Compound & Symmetry & System & Method & Remark & Computed E$_{gap}$ [eV] & experimental value \\
\hline
TiMoGeC$_3$ & P3m1 & on the lattice of TiMoSiC3 & r2SCAN & - & 0.00 & - \\
In2SbAs & I-42d & - & r2SCAN & - & 0.00 & InAs0.50Sb0.50 (alloy, zinc blende, F-43m): band gap = 0.11 eV (film, 5 K, magneto-infrared transmission) \\
Cu2IrHg & P4/mmm & on the lattice of Cu2IrZn & HSE06 & - & 0.00 & - \\
Al$_3$AsSb$_2$ & P6$_3$mc & - & r2SCAN & - & 0.76 & - \\
WSi & P2$_1$3 & - & rev-vdW-DF2 & - & 0.00 & - \\
MnP-type nickel monosilicide & Pnma & +1.5% uniaxial strain along [010] & HSE06 & - & 0.00 & unstrained NiSi (Pnma): band gap = 0 eV (a metal, no gap) \\
ScAgSSe & Cm & -2% biaxial strain in the (010) plane & HSE06 & - & 1.64 & - \\
sodium lutetium sulfide & R$\bar{3}$m & +3% biaxial strain in the (0001) plane & rev-vdW-DF2 & - & 2.44 & - \\
beryllium sulphide & P4/nmm & on the lattice of BeSe & HSE06+D3(BJ) & - & 4.55 & unstrained BeS (F-43m): band gap = 5.5 eV \\
TiV5 & P2/m & - & HSE06 & - & 0.00 & - \\
Hf$_2$ZrSnSe$_8$ & P3m1 & +2.4% shear strain between [11-20] and [0001] & HSE06+D3(BJ) & - & 1.03 & - \\
ordered Mg$_{0.5}$Zn$_{0.5}$KF$_3$ & Fm$\bar{3}$m & - & r2SCAN & - & 6.56 & - \\
La$_4$SeO & Cm & - & HSE03 & - & 0.00 & - \\
Tl$_2$HgSiSe$_4$ & I$\bar{4}$2m & at 2 GPa & r2SCAN & - & 1.07 & - \\
Sn3NO4F3 & R3 & - & HISS & - & 3.25 & - \\
NaOsF$_6$ & R$\bar{3}$m & - & HSE06 & - & 3.54 & - \\
Ta$_2$V$_3$Ni & R$\bar{3}$m & - & r2SCAN & - & 0.00 & - \\
PbGe$_4$ & R3m & - & MS2 & - & 0.00 & - \\
B$_3$PAsSb & P3m1 & - & HISS & - & 1.33 & - \\
CuPd & P-6m2 & - & HSE06 & - & 0.00 & CuPd (Pm-3m): band gap = 0 eV (metallic, no gap) \\
bismuth oxytelluride & I4/mmm & -1.6% biaxial strain in the (110) plane & HSE06 & - & 0.36 & - \\
ordered Hg$_{0.75}$Zn$_{0.25}$Se$_{0.25}$Te$_{0.75}$ & Pmm2 & - & HSE06 & - & 0.31 & - \\
Cu2CaSnSe3S & Cm & - & HSE03 & - & 1.41 & - \\
TiGeSi & P4/mmm & on the lattice of WGeSi & LDA & - & 0.00 & - \\
Mn$_2$RuC$_6$N$_6$ & P$\bar{3}$1m & - & HSE06 & not the ground state & 4.43 & - \\
Nb$_2$Co$_3$Ni$_3$ & C222 & - & MS0 & - & 0.00 & - \\
In$_2$GaBP$_4$ & Pmm2 & on the lattice of In2GaBAs4 & HSE06 & - & 0.99 & - \\
ordered SrS$_{0.8}$Te$_{0.2}$ & I4/m & - & r2SCAN & - & 2.67 & - \\
SrCuGa & P4/nmm & - & PBEsol & - & 0.00 & - \\
TaNb$_2$Mo$_3$ & P4/mmm & on the lattice of TaW2Mo3 & WC & - & 0.00 & - \\
Si2Ge3C & Imm2 & - & LDA & - & 0.00 & - \\
chalcopyrite silver gallium ditelluride & - & - & HSE06 & - & 1.19 & band gap = 1.32 eV (chalcopyrite, 298 K, direct) \\